DFT results

| Compound | Space group | Case | Method | Remark | Result | measured |
|---|---|---|---|---|---|---|
| G-phase Zr6Pd16Si7 | - | (100)-oriented surface | DFT (r2SCAN) | - | surface energy σ 1.92 J/m2 | - |
| zircon-type LuVO4 | - | start: r²SCAN | G₀W₀@r2SCAN | - | smallest direct quasiparticle gap from G0W0 on top of r2SCAN 5.15 eV; energy of the minimum direct gap above E_g in r²SCAN-based G₀W₀ 0.02 eV | band gap = 3.79 eV (normal-incidence reflectance maximum) |
| MgSb2O6 | P321 | (0001)-oriented surface | r2SCAN+rVV10 | may be polar | surface energy σ 1.63 J/m2 | - |
| LiGdAg2Ir2(SO4)6 | Cc | (010) surface | DFT (r2SCAN) | - | vacuum work function 6.99 eV | - |
| UB6O12 | R-3 | - | r2SCAN+rVV10 | - | volume 11.2 Å³/atom | - |
| scheelite-type BaMoO4 | I41/a | - | DFT (r2SCAN) | - | modulus of rigidity 26 GPa; Young's modulus 68 GPa | - |
| LiMgB3C3 | R-3c | - | DFT (r2SCAN) | - | total magnetic moment per atom 0.00 μB/atom | - |
| Au2InTe6 | P-31m | (3-1-21)-oriented surface | DFT (r2SCAN) | - | surface energy σ 0.20 J/m2 | - |
| Fe4BAs2 | I4/mcm | - | DFT (r2SCAN) | - | total magnetic moment per atom 1.34 μB/atom | - |
| YRhGeO5 | Pbam | - | DFT (r2SCAN) | - | modulus of rigidity 81 GPa; Young's modulus 211 GPa | - |
| RbAlSe2 | C2/c | - | hybrid DFT (HSE06) | - | calculated band gap E_g 3.67 eV | - |
| Cs4PdTe2Cl2 | Cmmm | (010)-oriented surface | r2SCAN+rVV10 | - | surface energy σ 0.38 J/m2 | - |
| Pr2Os2I | P63/mmc | - | r2SCAN+rVV10 | - | formation energy -0.63 eV per atom | - |
| V7Te | Im-3m | - | DFT (r2SCAN) | - | density 7.15 g/cm^3; E_compound − E_competing phases 139 meV per atom; cohesive energy per atom 4.39 eV per atom; N(E_F) 0.78 per eV per atom | - |
| LaBiO | P4/nmm | - | r2SCAN+rVV10 | - | total magnetic moment per atom 0.00 μB/atom | - |
| CsZnCoTe3 | C2221 | - | r2SCAN+rVV10 | - | calculated band gap E_g 0.00 eV | - |
| DyTm3O6 | Ia-3 | - | r2SCAN, harmonic | - | r2SCAN-calculated lowest optical vibrational frequency at Γ (minus sign for imaginary modes) 81 cm^-1; frequency of the top phonon branch at Γ at the r2SCAN level, ignoring LO-TO splitting 611 cm^-1; ω_min at cell-doubling q-points (r2SCAN, negative if imaginary) 55 cm^-1; largest imaginary phonon frequency (r2SCAN, given as negative, 0 if none) 0 cm^-1; phonon cutoff frequency from r2SCAN 622 cm^-1; average phonon frequency (r2SCAN) 313 cm^-1 | - |
| Sc2ZrRe5 | R-3m | (40-41)-oriented surface | DFT (r2SCAN) | - | surface energy σ 2.81 J/m2 | - |
| MnCr2N3 | P6322 | - | DFT (r2SCAN) | - | volume 9.0 Å³/atom | - |
| MgHfS2 | P63/mmc | (0001)-oriented surface | DFT (r2SCAN) | may be polar | surface energy σ 1.17 J/m2 | - |
| AgCO3 | Cmcm | - | DFT (r2SCAN) | - | density 4.67 g/cm^3; E_compound − E_competing phases 33 meV per atom; cohesive energy per atom 4.67 eV per atom; N(E_F) 0.27 per eV per atom | - |
| ZrTe | P-3m1 | (0001)-oriented surface | DFT (r2SCAN) | - | vacuum work function 4.83 eV | - |
| TiH6C2P2O6 | P63 | - | r2SCAN+rVV10 | - | total magnetic moment per atom 0.00 μB/atom | - |
| AgIn3Se5 | Cm | - | r2SCAN+rVV10 | - | total magnetic moment per atom 0.00 μB/atom | - |